Calculated properties

| Formula | Symmetry | System | Method | Average volume per atom [Å³ per atom] | expt. |
|---|---|---|---|---|---|
| CdHgZn₂S₄ | P3m1 | (0001) biaxial strain, ε = -2% | DFT-PBE | 22.6 | - |
| ordered Ge₀.₅Si₀.₅O₂ | C222₁ | (001) biaxial strain, ε = +2% | DFT-PBEsol | 15.1 | - |
| ordered Hf₀.₅Ti₀.₅O₂ | I-4m2 | at p = 6 GPa | revPBE | 12.7 | - |
| TaGe | F-43m | - | PET-MAD-S 1.6 (machine-learned potential) | 24.5 | - |
| RuCo₂NiSi₈ | R3m | uniaxially strained by -3% along [11-20] | DFT-PBEsol | 13.0 | - |
| CuAu-ordered Ga₀.₅Al₀.₅As | P-4m2 | - | RPBE+D3 | 23.4 | - |
| KLaSi₄ | Pmmm | - | DFT-PBE | 22.9 | - |
| MnFe2CoB2 | Cm | -0.8% biaxial strain in the (001) plane | DFT-PBE | 8.8 | - |
| tantalum(IV) selenide | P6₃/mmc | - | r2SCAN+rVV10 | 22.5 | volume 21.58 Å³/atom (diffraction) |
| ScYO3 | R-3c | at 5 GPa | MACE-MPA-0 (machine-learned potential) | 13.9 | - |
| BaSnNCl | R3m | - | DFT-PBEsol | 24.0 | - |
| Cu₁₂AlZnBi₂ | P-6m2 | - | PET-MAD-S 1.6 (machine-learned potential) | 14.0 | - |
| TiSn₂SiO₈ | P-1 | - | rigid-ion Morse (force field) | 10.6 | - |
| GaInN2 | P3m1 | - | DFT-PBEsol | 13.4 | - |
| Ga5AlP6 | Pm | -3% biaxial strain in the (001) plane | DFT-PBEsol | 19.2 | - |
| ScGe2SbTe5 | P3m1 | - | rev-vdW-DF2 | 29.2 | - |
| Ge₂Si₃C₃Sn₂ | R3m | (0001) biaxial strain, ε = -2% | DFT (LDA) | 15.5 | - |
| LiVF₅ | C2/c | moments aligned ferromagnetically | DFT-PBE | 12.9 | - |
| Co2NiSi6 | Immm | - | DFT-PBE | 12.9 | - |
| 1T-iridium ditelluride | - | - | PBE+D3(BJ) | 23.7 | IrTe2 (C2): volume 23.77 Å³/atom (100 K, diffraction) |
| TaNbSe5 | I4mm | at 8 GPa | DFT-PBEsol | 24.4 | - |
| Pb₂HfTiO₆ | P4mm | - | rSCAN | 13.3 | - |
| orthorhombic LaBa₂Cu₃O₇ | - | - | DFT-PBEsol | 13.5 | - |
| double perovskite Cs2CuBiCl6 | Fm-3m | at 2 GPa | SevenNet-l3i5 (machine-learned potential) | 28.1 | - |
| ScInO₃ | R32 | uniaxially strained by -0.8% along [11-20] | DFT-PBEsol | 12.2 | - |
| α-quartz beryllium difluoride | - | - | PET-MAD-S 1.6 (machine-learned potential) | 11.0 | volume 11.21 Å³/atom (100 K, diffraction) |
| Au10InBi | C2 | -1.5% biaxial strain in the (100) plane | PET-OMat-S (machine-learned potential) | 19.1 | - |
| CaNSe₃ | R-3 | - | PBE+D3(BJ) | 22.0 | - |
| ZrHf₂TiSe₈ | C222 | - | DFT-PBE | 26.1 | - |
| Ni₄Pd | Immm | - | PET-OMat-S (machine-learned potential) | 11.8 | - |
| ordered Mg₀.₅Zn₀.₅O | I-42d | (100) biaxial strain, ε = -0.5% | rigid-ion Morse (force field) | 11.9 | - |
| CaPd₂Ge₂ | I4/mmm | (001) biaxial strain, ε = +3% | DFT-PBEsol | 18.8 | - |